crystal; space group; system; method; remark; result; expt.
C7H6ClNO2; P-1; at 6 GPa; r²SCAN+D3(BJ); doubtful: the cell isn't fully relaxed; volume 8.2 Å³ per atom; C7H6ClNO2 (P-1) at ambient pressure: volume 10.99 Å³/atom (293 K, diffraction)
Sr2Pt4AgBi3; P-4m2; -; DFT (r2SCAN); -; volume 24.6 Å³ per atom; -
V2MgS4; Imm2; under 4 GPa pressure; DFT (LDA); -; volume 15.5 Å³ per atom; -
AuS2Cl; C222_1; ε_[100] = +0.5%, uniaxial; HSE06+D3; -; "calculated smallest direct gap 1.903 eV; median energy of the optical transitions 3.231 eV; energy relative to the unstrained cell 0.197 meV/atom; uniaxial stress, positive in tension 0.527 GPa"; -
In4Ag2Au; C2/m; -; DFT (PBEsol); -; density of states within about 0.2 eV of the Fermi level 0.394 states/eV per atom; -
Pd2ZrGe3; I4/mmm; -; PET-OMat-S (machine-learned potential); -; energy of formation -0.44 eV per atom; -
GaTi3N; Cmcm; -; DFT (PBEsol); -; bulk modulus 167 GPa; -
PtSi2O4; P2_1/c; ε_[100] = -2%, uniaxial; rev-vdW-DF2; doubtful; hole mass (harmonic mean over directions) 0.682 m_e; -
Al6NiCu3Co2; Pm; ε_[001] = +3%, uniaxial; DFT (r2SCAN); -; calculated band gap 0.00 eV; -
high-pressure clinoenstatite (magnesium metasilicate); -; -; TASK; -; mean electron mass 0.46 electron masses; -
Sn2CoPd2Au; P3m1; -; DFT (PBEsol); -; lowest optical phonon at the zone centre (negative if imaginary) 68.51 cm⁻¹; -
Y2SeO6; I-42m; fixed Y2SO6 cell; HSE12s; -; calculated smallest direct gap 6.522 eV; -
Ag2CoSiTe4; I-42m; -; DFT (PBEsol); -; energy of formation 0.06 eV per atom; -
ScRbCs2F6; Fm-3m; -; hybrid DFT (HSE06); -; "lattice constant a 9.451 Å; density 4.015 g/cm³; mean distance to the nearest neighbour 2.357 Å"; -
K6AsBi; P-6m2; +0.5% (10-10) biaxial strain; DFT (PBEsol); -; volume 40.7 Å³ per atom; -
IrTiGe; P-6m2; -; HISS; -; "longitudinal speed of sound in a polycrystal 5.493 km/s; transverse speed of sound in a polycrystal 2.798 km/s; elastic Debye temperature 381.9 K"; IrTiGe (Pnma): Debye temperature 399 K (polycrystal, calorimetric, T^3 term of low-temperature specific heat)
TiSi3O8; P2/m; (001) plane strained biaxially by +1.5%, remaining dimensions unchanged; DFT (r2SCAN); -; "mean distance to the nearest neighbour 1.815 Å; shortest distance from O to its first shell of neighbours 1.788 Å; longest distance from O to its first shell of neighbours 2.013 Å"; -
Fe6CGe2; P-62m; -; DFT (r2SCAN); without LO-TO splitting; top optical phonon 437 cm⁻¹; -
1T-MoS2; P-3m1; at 4 GPa; r²SCAN+D3(BJ); -; "lattice constant a 3.186 Å; lattice constant c 5.635 Å; density 5.365 g/cm³; mean distance to the nearest neighbour 2.401 Å; shortest distance from Mo to its first shell of neighbours 2.401 Å; longest distance from Mo to its first shell of neighbours 2.401 Å"; "MoS2 (1T, P-3m1) at ambient pressure: a = 3.19, c = 5.945 Å (single crystal, single-crystal X-ray diffraction); MoS2 (molybdenite, P63/mmc) at ambient pressure: density 4.999 g/cm³"
AgPd; P2_1/m; fixed AuAg cell; DFT (PBEsol); -; bulk modulus 98 GPa; -
Ni2CoTa; P4/mmm; -; OFR2; -; volume 11.8 Å³ per atom; -
pyrite-type GeN2; -; -; vdW-DF-cx; -; volume 8.6 Å³ per atom; -
Zr5C4; R-3m; -; DFT (LDA); doubtful: it includes the strain energy of another functional's geometry; energy of formation -0.88 eV per atom; -
Pt2B; P63/mmc; -; DFT (r2SCAN); -; energy of formation -0.19 eV per atom; -
In2PAs; R-3m; -; PET-OMat-S+D3(BJ) (machine-learned potential); -; "elastic constant C44 23.40 GPa; Poisson's ratio (Hill average) 0.289; Vickers hardness (empirical estimate) 3.947 GPa; longitudinal speed of sound in a polycrystal 4.158 km/s; transverse speed of sound in a polycrystal 2.266 km/s; elastic Debye temperature 249.7 K"; -
Pd2HfSe6; C2/m; -; hybrid DFT (HSE06); -; calculated smallest direct gap 1.029 eV; -
V2NbMoC3; R3m; -; hybrid DFT (HSE06); -; energy of formation -0.44 eV per atom; -
MgZnAl4Se8; R3m; -; DFT (PBEsol); doubtful; hole mass (harmonic mean over directions) 0.719 m_e; -
C4H6N6O3; C2/c; -; r²SCAN+D3(BJ); doubtful; hole mass (harmonic mean over directions) 5.008 m_e; -
VHf2Se6; C2/m; -; DFT (LDA); -; "density of states within about 0.2 eV of the Fermi level 0.550 states/eV per atom; spin polarisation near the Fermi level 79.77 %; largest spin moment on one atom 1.264 μB"; -
SiSe2 (silicon diselenide); Ibam; under 4 GPa pressure; DSH; -; calculated band gap 2.50 eV; SiSe2 (phase not stated) at ambient pressure: band gap 2.4 eV
CuPdHf; I4mm; -1% (110) biaxial strain; DFT (r2SCAN); -; "density of states within about 0.2 eV of the Fermi level 0.355 states/eV per atom; mean Fermi velocity 5.387 10⁵ m/s; energy relative to the unstrained cell 3.731 meV/atom; mean in-plane stress, positive in tension -3.834 GPa"; -